Calculated properties

| Formula | Space group | Method | Remark | Calculated E_gap [eV] | experimental value |
|---|---|---|---|---|---|
| Na4Pb5Mn2Te9 | I4/mmm, tetragonal | DFT-r2SCAN | - | 1.30 | - |
| Mg2CoMn3O6 | C2/m, monoclinic | r2SCAN+U | - | 2.53 | - |
| TlNdSe2 | R-3m, rhombohedral | r2SCAN+rVV10 | 4f levels left out | 1.37 | - |
| KBaSb | F-43m | DFT-r2SCAN | - | 1.59 | - |
| Cu2CdGeS4 | Cmc21, orthorhombic | DFT-HSE06 | - | 1.44 | Cu2CdGeS4 (Pmn21): band gap 2.04 eV (powder, external quantum efficiency edge) |
| CrVTeBr3 | Ima2, orthorhombic | r2SCAN+U+rVV10 | - | 0.94 | - |
| Na3Mg2PCl4 | R-3m, rhombohedral | r2SCAN+rVV10 | - | 2.92 | - |
| FrRbHfF6 | P63mc, hexagonal | DD-r2SCANH with spin-orbit coupling | - | 11.35 | - |
| Co6PdPt | P-6m2 | DFT-r2SCAN | - | 0.00 | - |
| YCoC | P42/mmc, tetragonal | DFT-PBEsol | - | 0.00 | band gap 0 eV (a metal, no gap) |
| 4H-SnS2 | P63mc | DFT-HSE06 | - | 1.95 | band gap 2.22 eV (4-layer polytype, optical absorption) |
| BaCaIrH5 | C2/m, monoclinic | DFT-HSE06 | - | 1.00 | - |